{"compound": "Bi2GeSeTe3", "space_group": "Imm2", "method": "r2SCAN", "average volume per atom [Å³ per atom]": 33.4}
{"compound": "Cu3Ni", "space_group": "C2/m", "method": "EAM (force field)", "average volume per atom [Å³ per atom]": 11.6}
{"compound": "BaP2Ru2", "space_group": "I4/mmm", "method": "revPBE", "average volume per atom [Å³ per atom]": 20.5}
{"compound": "LaO3Sc", "space_group": "P3m1", "system": "1.5 GPa", "method": "PET-OMAD-S (machine-learned potential)", "remark": "doubtful: it relaxed to a cell whose proportions differ from the given one's by over 8%", "average volume per atom [Å³ per atom]": 13.5, "expt.": "LaO3Sc (Pnma) at ambient pressure: volume = 13.31 Å³/atom (diffraction)"}
{"compound": "HfO8TiZr2", "space_group": "C222", "method": "PBE", "average volume per atom [Å³ per atom]": 13.8}
{"compound": "delta-H2Ti", "space_group": "Fm-3m", "system": "-2.4% strain applied along the [111] axis", "method": "LDA", "average volume per atom [Å³ per atom]": 6.8, "expt.": "unstrained H2Ti (Fm-3m): volume = 7.25 Å³/atom (diffraction)"}
{"compound": "B2 RuSi", "method": "PBE", "average volume per atom [Å³ per atom]": 12.6}
{"compound": "B2 MgLa", "space_group": "Pm-3m", "method": "PBEsol", "average volume per atom [Å³ per atom]": 29.8, "expt.": "volume = 31.29 Å³/atom (diffraction)"}